DFT results

compound & symmetry & case & method & remark & result & experiment \\
\hline
Sn₅Se₄Te & C2/m & - & PET-OMat-S (machine-learned potential) & - & VRH shear modulus G 20.92 GPa; aggregate Young's modulus Y (VRH) 53.98 GPa & - \\
HfN & P6₃/mmc & - & MACE-MPA-0 (machine-learned potential) & - & VRH shear modulus G 147.3 GPa; aggregate Young's modulus Y (VRH) 374.0 GPa; elastic constant C11 478.3 GPa; elastic constant C12 166.5 GPa; elastic constant C13 153.8 GPa; elastic constant C33 534.2 GPa & HfN (NaCl type, Fm-3m): Young's modulus 464 GPa; HfN (cubic, Fm-3m): shear modulus 202 GPa \\
RuCuAl₂ & Cmmm & - & SevenNet-l3i5 (machine-learned potential) & - & VRH shear modulus G 48.76 GPa; aggregate Young's modulus Y (VRH) 130.7 GPa; ν (Hill average) 0.341; polycrystalline longitudinal sound velocity 6.022 km s⁻¹; polycrystalline transverse sound velocity 2.960 km s⁻¹; θD from elastic constants 390.3 K & - \\
HfO₂ & P3̄m1 & - & PBE+D3(BJ) & - & VRH shear modulus G 41.34 GPa; aggregate Young's modulus Y (VRH) 103.4 GPa; elastic constant C11 369.5 GPa; elastic constant C12 82.67 GPa; elastic constant C13 8.16 GPa & HfO2 (P21/c): shear modulus 109.2 GPa (powder, sonic resonance at room temperature); HfO2 (phase not stated): Young's modulus 220 GPa \\
Hg₄ZnS₅ & I4̄m2 & - & PET-MAD-S 1.6 (machine-learned potential) & - & VRH shear modulus G 16.92 GPa; aggregate Young's modulus Y (VRH) 46.28 GPa; elastic constant C11 83.51 GPa; elastic constant C12 36.37 GPa; elastic constant C13 52.48 GPa; elastic constant C33 75.43 GPa & - \\
NaTa₃O₈ & Pmmn & - & SevenNet-0+D3(BJ) (machine-learned potential) & - & VRH shear modulus G 25.48 GPa; aggregate Young's modulus Y (VRH) 67.61 GPa & - \\
Cu & - & - & PET-OMat-S (machine-learned potential) & - & VRH shear modulus G 48.92 GPa; aggregate Young's modulus Y (VRH) 131.9 GPa; elastic constant C11 177.9 GPa; elastic constant C12 128.9 GPa; elastic constant C44 77.52 GPa & shear modulus 46 GPa (fcc), Young's modulus 125 GPa (fcc, 298 K), C11 168.4 GPa (fcc), C12 122 GPa, C44 75.4 GPa (single crystal, 298 K, adiabatic) \\
MgZn2Se3 & P3m1 & - & MACE-MPA-0 (machine-learned potential) & - & VRH shear modulus G 22.12 GPa; aggregate Young's modulus Y (VRH) 58.18 GPa; elastic constant C11 88.95 GPa; elastic constant C12 37.63 GPa; elastic constant C13 30.69 GPa; elastic constant C33 96.23 GPa & - \\
In4TeSeS2 & P3m1 & - & PET-MAD-S 1.6+D3(BJ) (machine-learned potential) & - & VRH shear modulus G 14.85 GPa; aggregate Young's modulus Y (VRH) 38.13 GPa; elastic constant C11 67.24 GPa; elastic constant C12 24.37 GPa; elastic constant C13 14.47 GPa; elastic constant C33 37.86 GPa & - \\
TiNb₂Si₆ & C222 & - & PET-OMat-S (machine-learned potential) & - & VRH shear modulus G 117.7 GPa; aggregate Young's modulus Y (VRH) 283.9 GPa; ν (Hill average) 0.206; polycrystalline longitudinal sound velocity 7.912 km s⁻¹; polycrystalline transverse sound velocity 4.813 km s⁻¹; θD from elastic constants 647.6 K & - \\
In₃As₂Sb & Imm2 & - & PBE & doubtful & VRH shear modulus G 22.81 GPa; aggregate Young's modulus Y (VRH) 58.33 GPa; ν (Hill average) 0.278; Vickers hardness (empirical model) 3.445 GPa; polycrystalline longitudinal sound velocity 3.723 km s⁻¹; polycrystalline transverse sound velocity 2.063 km s⁻¹ & - \\
MgSiN₂ & P3m1 & - & PET-MAD-S 1.6 (machine-learned potential) & - & VRH shear modulus G 97.67 GPa; aggregate Young's modulus Y (VRH) 242.3 GPa; elastic constant C11 305.8 GPa; elastic constant C12 99.24 GPa; elastic constant C13 55.38 GPa; elastic constant C33 369.0 GPa & MgSiN2 (Pna21): shear modulus 113 GPa (powder), Young's modulus 281 GPa (powder) \\
PbSrSn₂O₆ & Fm3̄m & - & PBE & - & VRH shear modulus G 85.08 GPa; aggregate Young's modulus Y (VRH) 213.8 GPa; elastic constant C11 270.8 GPa; elastic constant C12 84.39 GPa; elastic constant C44 80.06 GPa & - \\
gamma-In2S3 & P-3m1 & - & LDA & - & VRH shear modulus G 21.50 GPa; aggregate Young's modulus Y (VRH) 55.15 GPa; elastic constant C11 124.0 GPa; elastic constant C12 42.56 GPa; elastic constant C13 18.30 GPa & - \\
Cs₅RbCl₆ & P2/m & - & PBE & - & VRH shear modulus G 7.89 GPa; aggregate Young's modulus Y (VRH) 20.18 GPa & - \\
NbAs & I4₁md & lattice fixed to that of NbP & PBE & - & VRH shear modulus G 100.7 GPa; aggregate Young's modulus Y (VRH) 266.6 GPa; elastic constant C11 390.8 GPa; elastic constant C12 221.7 GPa; elastic constant C13 189.8 GPa; elastic constant C33 305.9 GPa & - \\
Cd5Mg3Te8 & Cm & - & PET-OMAD-S (machine-learned potential) & - & VRH shear modulus G 11.47 GPa; aggregate Young's modulus Y (VRH) 31.28 GPa; ν (Hill average) 0.363; polycrystalline longitudinal sound velocity 3.245 km s⁻¹; polycrystalline transverse sound velocity 1.504 km s⁻¹; θD from elastic constants 155.9 K & - \\
Mn₃FePt₁₂ & P4/mmm & - & PET-OMat-S (machine-learned potential) & - & VRH shear modulus G 75.89 GPa; aggregate Young's modulus Y (VRH) 201.2 GPa; elastic constant C11 259.3 GPa; elastic constant C12 159.1 GPa; elastic constant C13 158.0 GPa; elastic constant C33 258.7 GPa & - \\
Pb₂CGe & P3m1 & - & PET-MAD-S 1.6 (machine-learned potential) & - & VRH shear modulus G 23.28 GPa; aggregate Young's modulus Y (VRH) 61.21 GPa; elastic constant C11 82.95 GPa; elastic constant C12 39.68 GPa; elastic constant C13 37.21 GPa; elastic constant C33 102.5 GPa & - \\
PbFCl-type LaOI & P4/nmm & - & r2SCAN & - & VRH shear modulus G 17.09 GPa; aggregate Young's modulus Y (VRH) 41.02 GPa; elastic constant C11 99.94 GPa; elastic constant C12 21.25 GPa; elastic constant C13 8.42 GPa & - \\
Ba₂Ag₂CS & P6̄m2 & - & PET-MAD-S 1.6 (machine-learned potential) & - & VRH shear modulus G 12.26 GPa; aggregate Young's modulus Y (VRH) 33.03 GPa; elastic constant C11 80.43 GPa; elastic constant C12 50.46 GPa; elastic constant C13 31.08 GPa; elastic constant C33 26.73 GPa & - \\
HfSiO₄ & F4̄3m & - & SevenNet-l3i5 (machine-learned potential) & - & VRH shear modulus G 22.31 GPa; aggregate Young's modulus Y (VRH) 62.59 GPa; elastic constant C11 127.1 GPa; elastic constant C12 97.27 GPa; elastic constant C44 29.22 GPa & HfSiO4 (I41/amd): Young's modulus 297 GPa (powder, nanoindentation) \\
Zr₁₀Al₃Sn₃ & P6̄2m & - & SevenNet-0 (machine-learned potential) & - & VRH shear modulus G 31.11 GPa; aggregate Young's modulus Y (VRH) 84.24 GPa; elastic constant C11 147.6 GPa; elastic constant C12 85.11 GPa; elastic constant C13 69.77 GPa; elastic constant C33 126.9 GPa & - \\
Ca₄BiAs & I4mm & - & PBE+D3 & - & VRH shear modulus G 27.59 GPa; aggregate Young's modulus Y (VRH) 65.64 GPa; elastic constant C11 65.07 GPa; elastic constant C12 16.53 GPa; elastic constant C13 15.62 GPa; elastic constant C33 95.52 GPa & - \\
NaNbO3 & R3c & - & PET-OMat-S (machine-learned potential) & - & VRH shear modulus G 43.82 GPa; aggregate Young's modulus Y (VRH) 114.7 GPa; elastic constant C11 187.3 GPa; elastic constant C12 64.98 GPa; elastic constant C13 56.13 GPa; elastic constant C33 171.1 GPa & - \\
GeSi9 & I-4m2 & - & PET-OMAD-S (machine-learned potential) & - & VRH shear modulus G 49.43 GPa; aggregate Young's modulus Y (VRH) 124.4 GPa; elastic constant C11 158.6 GPa; elastic constant C12 36.68 GPa; elastic constant C13 61.76 GPa; elastic constant C33 133.3 GPa & - \\
B2 IrAl & - & - & r2SCAN & doubtful: the smearing may have much effect on the result & VRH shear modulus G 110.7 GPa; aggregate Young's modulus Y (VRH) 290.1 GPa; elastic constant C11 354.6 GPa; elastic constant C12 203.7 GPa; ν (Hill average) 0.310; polycrystalline longitudinal sound velocity 5.442 km s⁻¹ & - \\
In₂AlP₂As & P3m1 & - & r2SCAN & - & VRH shear modulus G 37.16 GPa; aggregate Young's modulus Y (VRH) 94.88 GPa; elastic constant C11 126.2 GPa; elastic constant C12 45.36 GPa; elastic constant C13 38.27 GPa & - \\
Zn₂SnSiO₆ & P2₁/c & - & rigid-ion Morse (force field) & - & VRH shear modulus G 98.83 GPa; aggregate Young's modulus Y (VRH) 254.0 GPa; ν (Hill average) 0.285; polycrystalline longitudinal sound velocity 7.169 km s⁻¹; polycrystalline transverse sound velocity 3.931 km s⁻¹; θD from elastic constants 611.8 K & - \\
ScInN₂ & P3m1 & - & optB88-vdW & - & VRH shear modulus G 46.58 GPa; aggregate Young's modulus Y (VRH) 125.0 GPa; elastic constant C11 211.7 GPa; elastic constant C12 114.1 GPa; elastic constant C13 96.12 GPa & - \\
ZnTe & - & - & r2SCAN & - & VRH shear modulus G 25.91 GPa; aggregate Young's modulus Y (VRH) 66.24 GPa; elastic constant C11 72.26 GPa; elastic constant C12 38.51 GPa; elastic constant C44 34.54 GPa & shear modulus 23.5 GPa, Young's modulus 64 GPa (zincblende, isotropic polycrystal average), C11 71.34 GPa (cubic, single crystal, 298 K), C12 40.7 GPa (300 K), C44 31.15 GPa (cubic, single crystal, 298 K) \\
PtCu₅Sn₆ & C2/m & - & MACE-MPA-0 (machine-learned potential) & - & VRH shear modulus G 24.70 GPa; aggregate Young's modulus Y (VRH) 66.86 GPa & - \\